First-principles data

1. K2CaCdSb2 (space group P-4m2), +2.4% uniaxial strain along [100], other dimensions held: AM05 strain energy E_s 2.561 meV atom⁻¹, uniaxial tensile stress (negative in compression) 1.027 GPa
2. CuIr2Mo (space group P4/mmm): DFT-HSE06 lowest Γ-point phonon frequency excluding acoustic modes (imaginary reported as negative) 105.4 1/cm
3. HfBi2MgO6 (space group R3), sheared by +1.5% between the [11-20] and [0001] axes: SevenNet-0 (machine-learned potential) lowest Γ-point phonon frequency excluding acoustic modes (imaginary reported as negative) 70.56 1/cm
4. ZnNaP (space group P63/mmc): DFT-PBEsol calculated E_g 1.10 eV
5. wolframite TaInO4, biaxially strained by -0.5% in the (001) plane: DFT-r2SCAN (remark: without LO-TO splitting) maximum zone-center phonon frequency (no LO-TO splitting) 827 1/cm; vs lab value: unstrained TaInO4 (P2/c): highest zone-centre phonon = 829 cm⁻¹ (powder, Raman scattering)
6. InPt2Sc (space group P4/mmm): DFT-r2SCAN c-axis resistivity–mean free path product 105.0 10⁻¹⁶ Ω m²
7. AuIrLa (space group P-6m2): GAM (remark: doubtful: it relaxed to a cell whose proportions differ from the given one's by over 8%) lowest Γ-point phonon frequency excluding acoustic modes (imaginary reported as negative) 63.59 1/cm
8. CuTa3 (space group P4/mmm): r2SCAN+rVV10 electronic DOS in a window of about ±0.2 eV centered on the Fermi energy 0.884 states/eV per atom, average electron speed at the Fermi level 3.676 10⁵ m/s